Computed values

Calculations on Fe2Pd8Ti [C2/m] with r2SCAN yield a ħω_p of 3.03 eV, a Fermi velocity v_F (rms) of 3.10 ×10⁵ m/s, a bulk resistivity × electron mean free path of 19.9 ×10⁻¹⁶ Ω m², a smallest principal plasma frequency of 2.80 eV, a plasma frequency along the direction where it is highest of 3.37 eV and a ρλ along the most favorable axis of 17.5 ×10⁻¹⁶ Ω m².
With r2SCAN, we obtain for Ag5BiS6 [C2/m] a ΔH_f of -0.10 eV per atom.
With r2SCAN, we obtain for OPdScY2 [P4/mmm] a worst-axis ρ_0λ of 23.8 ×10⁻¹⁶ Ω m².
Calculations on La2Pt4ScSi3 [P-4m2] with r2SCAN yield a worst-axis ρ_0λ of 30.5 ×10⁻¹⁶ Ω m².
Calculations on AuBaFTe [P4/nmm] with r2SCAN+rVV10 yield an electron effective mass of 0.38 m_0.
Calculations on Cl6GdK2Li [Fm-3m] with r2SCAN+rVV10 yield a highest nuclear quadrupole resonance frequency of chlorine of 2.61 MHz.
With r2SCAN+rVV10, we obtain for Br2OTl4 [P21/m] a calculated VBM–CBM gap of 2.25 eV.
With HSE06, we obtain for Ba3Fe2IrO9 [P63mc] a calculated VBM–CBM gap of 1.81 eV.
With r2SCAN, we obtain for GaSnSbO6 [P-31c] a bulk elastic modulus of 209 GPa.
Calculations on InPdRhTi [F-43m] with r2SCAN yield a R(450 nm) of 51 %, a R(550 nm) of 43 %, a R(633 nm) of 44 % and a R(650 nm) of 45 %.
With r2SCAN+U+rVV10 shifted to the HSE06 gap, we obtain for Cl6MnV [P1] a refractive index n for 589 nm light polarised at 45° to the c axis of 1.85, a n (λ = 589 nm, E at 26° to b) of 2.01 and a refractive index at 589 nm in a direction 58° from the a axis of 2.55.
Calculations on I4InRb3 [Cmmm] with r2SCAN+rVV10 yield an average volume per atom of 46.8 Å3/atom.
Calculations on CaNbPd6 [P4/mmm] with r2SCAN yield a modulus of rigidity of 69.7 GPa, a modulus of elasticity of 180 GPa, a Poisson's ratio (μ) of 0.29, a crystallographic density D_x of 9.94 g/cc, a bulk modulus of elasticity of 146 GPa and an A^U of 0.24.
Calculations on Ca2InZn2 [Cmmm] with r2SCAN yield a ħω_p of 5.37 eV, a Fermi velocity v_F (rms) of 7.60 ×10⁵ m/s, a bulk resistivity × electron mean free path of 13.7 ×10⁻¹⁶ Ω m², a smallest principal plasma frequency of 3.28 eV, a plasma frequency along the direction where it is highest of 6.40 eV and a ρλ along the most favorable axis of 10.6 ×10⁻¹⁶ Ω m².
With r2SCAN, we obtain for AuNb2Ni [P4/mmm] a spectral width of the indefinite-permittivity range of 0.00 eV and a mean imaginary part of the interband dielectric function from 800 to 2500 nm of 42.
With r2SCAN, we obtain for Dy2NiSn6 [Cmmm] a per-atom electron population of the occupied Dy(5d) states of 2.3, a dysprosium 5d band centre (filled states only, Fermi level at zero) of -2.27 eV, a per-atom electron population of the occupied Ni(3d) states of 8.9, a nickel 3d band centre (filled states only, Fermi level at zero) of -2.10 eV, a per-atom electron population of the occupied Sn(5s) states of 1.4 and a tin 5s band centre (filled states only, Fermi level at zero) of -7.42 eV.
Calculations on C4H12CuN8 [P-1] with r2SCAN+rVV10 yield an average volume per atom of 8.7 Å3/atom. Measurements on it find a volume of 9.36 Å³/atom (293 K, diffraction).
Calculations on Sr3AsN [Pm-3m] with HSE06 yield a calculated VBM–CBM gap of 1.22 eV.
With r2SCAN, we obtain for ScIr6Ga5 [Immm] a density of electronic states at ε_F of 0.28 per eV per atom.
With r2SCAN+rVV10, we obtain for C12H9ClFNO3 [P-1] an energy separation between the two highest valence bands of 0.16 eV.
With r2SCAN, we obtain for La3Ag3Zn [C2/m] a per-atom electron population of the occupied Zn(3d) states of 9.9 and a zinc 3d band centre (filled states only, Fermi level at zero) of -7.44 eV.
With r2SCAN+rVV10, we obtain for CdPS4Tl [P21/m] a per-atom electron population of the occupied S(3p) states of 4.7 and a normalized first moment of the occupied S 3p projected density of states about the VBM of -2.33 eV.
With r2SCAN+U, we obtain for Ba2NiOsO6 [P-3m1] a per-atom electron population of the occupied Ba(5p) states of 5.9, a barium 5p band centre (filled states only, Fermi level at zero) of -11.82 eV, a per-atom electron population of the occupied Ni(3d) states of 8.2, a nickel 3d band centre (filled states only, Fermi level at zero) of -3.96 eV, a per-atom electron population of the occupied Os(5d) states of 5.1 and an osmium 5d band centre (filled states only, Fermi level at zero) of -5.30 eV.
Calculations on Cl7Mo2O2Tl [Pmmn] with r2SCAN+U+rVV10 yield a hole effective mass along b of 2.8 m_0.